{"formula": "Hf-Ti-Zn-Cu compound HfTiZnCu", "sg": "No. 99", "case": "on the lattice of HfTiAuCu", "xc": "HISS", "calculated bandgap energy [eV]": 0.00}
{"formula": "ordered GdInSe2.5S0.5", "sg": "No. 8", "xc": "HSE06+D3(BJ)", "calculated bandgap energy [eV]": 1.17}
{"formula": "ordered Ga0.25Al0.75N", "sg": "No. 12", "case": "-3% biaxial strain in the (001) plane", "xc": "r2SCAN", "calculated bandgap energy [eV]": 3.84, "measured": "Ga0.25Al0.75N (alloy, wurtzite, P63mc): band gap = 5.25 eV (film, 300 K, deep-UV photoluminescence)"}
{"formula": "AlGaSnI6", "sg": "R3", "xc": "rVV10", "calculated bandgap energy [eV]": 1.92}
{"formula": "Ag2ZnSiTe4", "sg": "No. 121", "xc": "HSE06", "calculated bandgap energy [eV]": 0.92}
{"formula": "BaSrTe2", "sg": "P4/mmm", "case": "-1% uniaxial strain along [001]", "xc": "PBEsol", "calculated bandgap energy [eV]": 1.41}
{"formula": "Cs2ThBr5I", "sg": "No. 107", "case": "+1.6% uniaxial strain along [100]", "xc": "r2SCAN+rVV10", "calculated bandgap energy [eV]": 4.10}
{"formula": "BeZn4Se2Te3", "sg": "No. 8", "case": "at 2 GPa", "xc": "GW (G₀W₀@HSE06)", "calculated bandgap energy [eV]": 2.82}
{"formula": "ordered Na0.5Li0.5O", "sg": "No. 187", "xc": "CAM-B3LYP", "calculated bandgap energy [eV]": 7.20}
{"formula": "HfWS2Se2", "sg": "No. 12", "xc": "HISS", "calculated bandgap energy [eV]": 0.00}
{"formula": "Ta-Cu-Ag compound Ta4CuAg2", "sg": "No. 65", "xc": "r2SCAN+rVV10", "calculated bandgap energy [eV]": 0.00}
{"formula": "Cd3STe2", "sg": "Imm2", "case": "-3% biaxial strain in the (001) plane", "xc": "LDA (VWN)", "calculated bandgap energy [eV]": 0.19}
{"formula": "ilmenite cadmium metastannate", "sg": "No. 148", "case": "+1.5% uniaxial strain along [11-20]", "xc": "LDA", "calculated bandgap energy [eV]": 1.01, "measured": "unstrained CdSnO3 (ilmenite, R-3): band gap = 3.07 eV"}
{"formula": "Sr2HfS4", "sg": "Pbam", "case": "+1% uniaxial strain along [010]", "xc": "HSE06", "calculated bandgap energy [eV]": 2.46}
{"formula": "cesium rubidium calcium chloride CsRbCaCl4", "sg": "No. 107", "case": "-2.4% biaxial strain in the (001) plane", "xc": "r2SCANh+SOC", "calculated bandgap energy [eV]": 6.45}
{"formula": "Ta-Pd-In compound TaPdIn", "sg": "No. 63", "xc": "HSE06", "calculated bandgap energy [eV]": 0.00}
{"formula": "cupric oxide", "sg": "No. 88", "case": "on the lattice of AgO", "xc": "r2SCAN", "remark": "doubtful: the gap is so narrow that the bands may be crossed or inverted", "calculated bandgap energy [eV]": 0.10}
{"formula": "6H-Ba3SrTa2O9", "xc": "SG4", "calculated bandgap energy [eV]": 4.12}
{"formula": "Sr-Zn-Sn compound SrZnSn3", "sg": "No. 107", "xc": "HSE06", "calculated bandgap energy [eV]": 0.00}
{"formula": "cubic cadmium fluoride", "xc": "DD-RSH-CAM", "calculated bandgap energy [eV]": 8.12, "measured": "band gap = 8.0 eV (approximate value)"}
{"formula": "Hf4C3O", "sg": "Cmmm", "xc": "r2SCAN+rVV10", "calculated bandgap energy [eV]": 0.00}
{"formula": "NbMo3Se2Te6", "sg": "No. 156", "xc": "r2SCAN+rVV10", "calculated bandgap energy [eV]": 0.00}
{"formula": "ordered Hf0.5Ti1.5Zr2N", "sg": "No. 69", "xc": "optB86b-vdW", "calculated bandgap energy [eV]": 0.00}
{"formula": "zinc silicon nitride", "sg": "No. 166", "xc": "PBEsol", "calculated bandgap energy [eV]": 2.24}